DFT results

| Formula | Space group | Method | Elastic tensor component C33 [GPa] | Elastic tensor component C44 [GPa] | Elastic tensor component C66 [GPa] | observed |
|---|---|---|---|---|---|---|
| titanium tin carbide MAX phase | P6₃/mmc | DFT (PBEsol) | 278 | 106 | 97.5 | - |
| beryllium | P6₃/mmc | revPBE | 367 | 160 | 139 | C33 = 356.7 GPa (single crystal, 300 K), C44 = 162.5 GPa (hcp, single crystal, 298 K), C66 = 132.8 GPa (hexagonal, single crystal, 298 K) |